Within r2SCAN, RbScCr2O8 [P-3m1] is found to have an average electron effective mass of 1.90 m0.
PuTiF6 [P-1] was studied in r²SCAN+U, where its F 2p orbital occupancy per atom equals 5.5 and its occupied F 2p band center relative to the valence band maximum equals -5.77 eV.
Within r2SCAN, Ac3UO6Cl3 [P63/m] is found to have an abs(CQ) for O of 0.730 MHz, a highest NQR transition frequency for O of 0.206 MHz, an electric field gradient (EFG) Vzz at chlorine nuclei of -1.96 ×10²¹ V/m², a quadrupole asymmetry parameter for chlorine of 0.48, an abs(CQ) for Cl of 3.87 MHz and a highest NQR transition frequency for Cl of 2.01 MHz.
Within r²SCAN+rVV10, Li2AcPuSe4 [P2/m] is found to have a net spin moment of 0.0 μB per atom.
NdAgP4O12 [P21/c] was studied in r2SCAN, where its cell volume per atom equals 13 Å³ per atom. Experiment gives NdAgP4O12 (P21/c) a volume of 13.23 Å³/atom (diffraction).
NaNpO2(AsO4) [P-1] was studied in r2SCAN, where its cell volume per atom equals 16 Å³ per atom.
Within r2SCAN, CoSbS3 [Pnma] is found to have an electron DOS effective mass of 1.8 m0, a 300 K effective density of conduction-band states NC of 5.9e+19 cm^-3, an E_CB2 − E_CB1 of 0.00 eV, a hole effective mass of 0.74 m0, a m*_DOS,h of 0.76 m0 and an effective density of states in the valence band at room temperature of 1.6e+19 cm^-3.
Within r²SCAN+rVV10, Y4SnSb2 [I-42d] is found to have a cell volume per atom of 28 Å³ per atom.
Within r2SCAN, Sr3Cu4 [Cmcm] is found to have a real permittivity ε′ at 633 nm of -9.2 and an imaginary part of the dielectric function at 633 nm of 12.
Within r2SCAN, VMo6 [R-3m] is found to have an imaginary part of the interband dielectric function at 0.5 eV of 31, an imaginary part of the interband dielectric function at 0.75 eV of 21, an imaginary part of the interband dielectric function at 1 eV of 28, an imaginary part of the interband dielectric function at 1.25 eV of 34, an imaginary part of the interband dielectric function at 1.5 eV of 37 and an imaginary part of the interband dielectric function at 2 eV of 29.
LaYAu2 [P4/mmm] was studied in r2SCAN, where its cell volume per atom equals 25 Å³ per atom.
Within r²SCAN+rVV10, Cs2Au2TiTe4 [C222] is found to have an average electron effective mass of 0.74 m0.
Within r2SCAN, La2Ni3 [Cmce] is found to have a N(EF) of 0.84 per eV per atom.
Within r2SCAN, MgNiRuSn [F-43m] is found to have a formation energy from the elements of -0.2 eV atom⁻¹.
Within r2SCAN, MgNi2RhB [P4/mmm] is found to have a plasma energy ħω_p of 1.31 eV, a root mean square (RMS) electron velocity on the Fermi surface of 3.73 ×10⁵ m/s, a figure of merit ρ0λ of 124 ×10⁻¹⁶ Ω m², a lowest Drude plasma frequency of 1.24 eV, a largest principal value of ωp of 1.34 eV and a ρ × λ (best axis) of 109 ×10⁻¹⁶ Ω m².
indium monobismuthide [P63/m] was studied in r²SCAN+rVV10, where its ρλ figure of merit along the worst transport axis equals 20.4 ×10⁻¹⁶ Ω m².
KMgScS3 [P21/m] was studied in r²SCAN+rVV10, where its cell volume per atom equals 24 Å³ per atom.
RbBaAs3 [C2/m] was studied in r²SCAN + SOC, where its valence-band spin-splitting energy equals 0.00 meV, its spin-splitting parameter α of the valence band equals 0.00 eV Å, its conduction-band spin splitting equals 0.00 meV and its linear spin-splitting coefficient of the conduction band equals 0.00 eV Å.
CaPtGa2 [Cmcm] was studied in r2SCAN, where its electric field gradient (EFG) Vzz at calcium nuclei equals 3.00 ×10²¹ V/m², its quadrupole asymmetry parameter for calcium equals 0.94, its abs(CQ) for Ca equals 2.96 MHz, its highest NQR transition frequency for Ca equals 0.575 MHz, its electric field gradient (EFG) Vzz at gallium nuclei equals 5.93 ×10²¹ V/m² and its quadrupole asymmetry parameter for gallium equals 0.07.
Within r2SCAN, VNi6Al [P4/mmm] is found to have a rigidity modulus of 116 GPa, a Young's modulus (Y) of 297 GPa, a Poisson's ratio of 0.28, a density ρ of 8.21 g/cm^3, a bulk modulus of 222 GPa and an elastic anisotropy (universal index) of 0.70.
GaAl(BO3)2 [R-3] was studied in r2SCAN, where its energy separation between the two highest valence bands equals 0.00 eV.
RbCuZnSe2 [Cmme] was studied in r²SCAN+rVV10, where its formation energy from the elements equals -0.8 eV atom⁻¹.
Within r²SCAN + SOC, K5H3Cl2 [C2/m] is found to have a valence-band spin-splitting energy of 0.00 meV, a spin-splitting parameter α of the valence band of 0.00 eV Å, a conduction-band spin splitting of 0.00 meV and a linear spin-splitting coefficient of the conduction band of 0.00 eV Å.
Ba2Np2O7 [Imma] was studied in r²SCAN shifted to the HSE06 gap, where its refractive index along the a axis at 589 nm equals 2.14, its refractive index n along [010] at λ = 589 nm equals 2.16 and its refractive index at 589 nm for light polarized along c equals 2.12.
KCuTiSe3 [P21/m] was studied in r²SCAN + SOC, where its valence-band spin-splitting energy equals 0.00 meV, its spin-splitting parameter α of the valence band equals 0.00 eV Å, its conduction-band spin splitting equals 0.00 meV and its linear spin-splitting coefficient of the conduction band equals 0.00 eV Å.
Within r²SCAN+U, Li4CrRhO6 [P1] is found to have an avg. Bader charge (Li) of 0.90 e, an avg. Bader charge (Cr) of 2.03 e, an avg. Bader charge (Rh) of 1.59 e and an avg. Bader charge (O) of -1.21 e.
YAg3Ga3 [P21/m] was studied in r2SCAN, where its imaginary part of the interband dielectric function at 0.5 eV equals 85, its imaginary part of the interband dielectric function at 0.75 eV equals 62, its imaginary part of the interband dielectric function at 1 eV equals 45, its imaginary part of the interband dielectric function at 1.25 eV equals 40, its imaginary part of the interband dielectric function at 1.5 eV equals 34 and its imaginary part of the interband dielectric function at 2 eV equals 29.
MgPtZn3 [Cmcm] was studied in r2SCAN, where its minimum Zn–Zn interatomic distance equals 2.42 Å, its NN Pt–Zn separation equals 2.52 Å and its NN Mg–Pt separation equals 2.78 Å.
Within r²SCAN+rVV10, Li3YBr4Cl2 [C2] is found to have an electron effective mass in a direction tilted 19 degrees from the a axis of 1.5 m0, a b-axis electron effective mass of 1.8 m0 and a me* at 19° from the ab-plane normal of 1.9 m0.
ZrZn [Pm-3m] was studied in r2SCAN, where its plasma energy ħω_p equals 1.90 eV, its root mean square (RMS) electron velocity on the Fermi surface equals 4.12 ×10⁵ m/s and its figure of merit ρ0λ equals 57.7 ×10⁻¹⁶ Ω m².
Sr3Y2UN6 [C2/m] was studied in r2SCAN, where its average electron effective mass equals 3.20 m0.
Mg2MnO2(BO3) [Pbam] was studied in r²SCAN+U, where its 44 component of the elastic stiffness tensor in Voigt notation equals 42.5 GPa, its 55 component of the elastic stiffness tensor in Voigt notation equals 27.1 GPa and its 66 component of the elastic stiffness tensor in Voigt notation equals 127 GPa.